Crystal  Symmetry  System  Functional  Remark  Result  experimental value
C6H6S6  P2_1/c  under 1.5 GPa  HSE06+D3  -  computed lowest direct band-gap energy E_dir 3.425 eV  -
W3Se5Te  Cm  -  r²SCAN+D3(BJ)  -  computed lowest direct band-gap energy E_dir 1.617 eV  -
SnPt2SSe5  Cm  -  r²SCAN+D3(BJ)  -  computed lowest direct band-gap energy E_dir 1.092 eV  -
Ruddlesden-Popper strontium orthostannate  I4/mmm  under 3 GPa  DFT-HSE06  -  computed lowest direct band-gap energy E_dir 5.136 eV; harmonic mean of the directional hole effective masses 1.348 m_0  Sr2SnO4 (Cmce) at ambient pressure: optical gap 4.6 eV (roughly, at an unstated temperature, by optical absorption)
indium(III) sulfide (In2S3)  Pnma  -  HSE06+D3(BJ)  -  computed lowest direct band-gap energy E_dir 2.375 eV  In2S3 (β, tetragonal, spinel type, I41/amd): smallest direct gap 2.03 eV
Al7As3Bi4  R3m  -  DFT-HSE06  -  computed lowest direct band-gap energy E_dir 0.239 eV  -
carbon dioxide (CO2)  Pbcn  under 4.5 GPa  DFT (LDA)  -  computed lowest direct band-gap energy E_dir 6.683 eV  -
C20H18  C2  -  SCC-DFTB+LJ (tight binding)  -  computed lowest direct band-gap energy E_dir 3.725 eV  -
ordered Al0.25Ga0.75P0.5As0.5  R3m  -  AK13  -  computed lowest direct band-gap energy E_dir 1.986 eV  -
yttrium arsenate (YAsO4)  P2_1/c  -  DFT-HSE06  -  computed lowest direct band-gap energy E_dir 4.132 eV  -
C3H6N10O3  P1  at 4 GPa  HSE06+D3(BJ)  -  computed lowest direct band-gap energy E_dir 2.522 eV; harmonic mean of the directional hole effective masses 1.616 m_0  -
silicon pyrophosphate (SiP2O7)  P6_3/m  -  HSE06@PBE  -  computed lowest direct band-gap energy E_dir 8.129 eV  -
ordered TiFeRhGa0.5Al0.5  P-4m2  -  HISS  -  computed lowest direct band-gap energy E_dir 1.611 eV; harmonic mean of the directional hole effective masses 0.406 m_0  -
fluorite titanium dioxide  Fm-3m  -  rSCAN  -  computed lowest direct band-gap energy E_dir 2.286 eV  TiO2 (anatase, I41/amd): smallest direct gap 3.5 eV
double perovskite Ba2LuBiO6  -  -  SCAN  -  computed lowest direct band-gap energy E_dir 2.234 eV  -
AgAlSiTe4  I-4  +2.4% uniaxial strain parallel to [001]  LAK  -  computed lowest direct band-gap energy E_dir 2.035 eV  -
chalcopyrite AgInSe2  I-42d  +1% biaxial strain in the (110) plane, other dimensions held  DFT-HSE06  -  computed lowest direct band-gap energy E_dir 0.967 eV; strain-induced change in total energy 1.832 meV atom⁻¹; ⟨σ_∥⟩ (tension positive) 1.020 GPa  unstrained AgInSe2 (I-42d): band gap 1.18 eV
Hg2Zn5S7  R3m  -  DFT-HSE06  -  computed lowest direct band-gap energy E_dir 1.394 eV; harmonic mean of the directional hole effective masses 0.510 m_0  -
ordered Zn0.4Cd0.6Se0.6Te0.4  R3m  -  DFT-HSE06  -  computed lowest direct band-gap energy E_dir 0.988 eV  -
ordered Zn0.5Cd0.5Se2  P2_1/c  [001], [010] shear strain component = +4.5%  DFT-PBEsol  -  computed lowest direct band-gap energy E_dir 0.835 eV  -
Ga2Se2Te  I4_1md  biaxial ε_∥ = -1%, (100) plane  PBEsol+D3(BJ)  -  computed lowest direct band-gap energy E_dir 1.722 eV  -
Al3B3N3SbP2  P31m  biaxial ε_∥ = +0.75%, (0001) plane  DFT-PBEsol  -  computed lowest direct band-gap energy E_dir 0.486 eV  -
ordered GeSe0.5Te0.5  Cm  biaxial ε_∥ = +1.5%, (001) plane  r²SCAN0  -  computed lowest direct band-gap energy E_dir 1.696 eV  -
pyrite-type tin dioxide  Pa-3  -  QSGW  -  computed lowest direct band-gap energy E_dir 3.638 eV  SnO2 (P42/mnm): band gap 3.64 eV
Ga4AlBAs4Sb2  Cm  -  WC  -  computed lowest direct band-gap energy E_dir 0.354 eV  -
Ge3SeTe2  Pmmn  +2% (100) biaxial strain, out-of-plane dimension fixed  DFT (LDA)  -  computed lowest direct band-gap energy E_dir 0.600 eV  -
Ge6SnTe8  R-3  [11-20], [0001] shear strain component = +0.75%  r²SCAN0  -  computed lowest direct band-gap energy E_dir 1.151 eV  -
Zn4InGaO7  P6_3/mmc  -  RS-DDH  -  computed lowest direct band-gap energy E_dir 3.132 eV  -
C2H8FNOGe  P-1  under 4.5 GPa  HSE06+D3  -  computed lowest direct band-gap energy E_dir 6.130 eV  -
ordered CuInSeTe0.5S0.5  P1  -  MGGAC  -  computed lowest direct band-gap energy E_dir 0.623 eV  -
Ba2ZnBi2  Cmc2_1  constrained to the Ba2CdBi2 lattice  DFT-r2SCAN  doubtful: the gap is so narrow that the bands may be crossed or inverted  computed lowest direct band-gap energy E_dir 0.132 eV  -
CsHgAlCl6  P312  -  GW (G0W0 from HSE06)  -  computed lowest direct band-gap energy E_dir 5.724 eV  -